1. MoO3 in P21/c: r2SCAN+rVV10 volume per atom 12.0 Å³ per atom [lab value: MoO3 (Pnma): volume = 12.69 Å³/atom (diffraction)]